Calculated properties

In experiments on AgI (P63mc), the shear modulus is 4.4 GPa (β), the Young's modulus is 12 GPa (β), the Poisson's ratio is 0.4 (β), the C11 is 29.3 GPa (β, single crystal, 298 K, constant electric field), the C12 is 21.3 GPa (wurtzite, 298 K) and the C13 is 19.6 GPa (β, single crystal, 298 K, constant electric field). According to r2SCAN+D4, β-AgI (space group P63mc) has an isotropic shear modulus of 4.49 GPa, an isotropic Young's modulus of 12.8 GPa, an isotropic Poisson's ratio of 0.430, an elastic constant C11 of 36.7 GPa, an elastic constant C12 of 28.5 GPa and an elastic constant C13 of 26.2 GPa. According to SCAN, tetragonal BaC$_{2}$ (space group I4/mmm) has a volume of 23.0 Å³ per atom. In experiments on Fe2Zr (Fd-3m), the shear modulus is 75.6 GPa (C15 Laves, polycrystal, corrected for porosity, ultrasonic pulse-echo), the Young's modulus is 186 GPa (polycrystal, sound velocities) and the Poisson's ratio is 0.26 (polycrystal, derived from the sound-velocity E and G of Okada et al.). According to revTPSS, C15 Fe$_{2}$Zr (space group Fd$\bar{3}$m) has an isotropic shear modulus of 80.6 GPa, an isotropic Young's modulus of 208 GPa, an isotropic Poisson's ratio of 0.292, an elastic constant C11 of 250 GPa, an elastic constant C12 of 126 GPa and an elastic constant C13 of 126 GPa. Experiment gives MgS (Fm-3m) a volume of 17.61 Å³/atom (diffraction). According to revPBE, rock-salt MgS has a volume of 18.3 Å³ per atom. At the r2SCAN+D4 level, Li3Al2 (space group R-3m) shows a volume of 16.0 Å³ per atom. According to HSE06+D3, 1T-ZrSe$_{2}$ (space group P$\bar{3}$m1) has a highest phonon at Γ with LO-TO splitting of 282 cm⁻¹. Measurements on Li3N (P6/mmm) find a volume of 11.36 Å³/atom (diffraction). At the GGA-PBE level, alpha-Li$_{3}$N shows a volume of 11.1 Å³ per atom. According to GGA-PBE, SmK$_{3}$As$_{2}$S$_{8}$ (space group C2/c) has a formation energy of -0.92 eV per atom.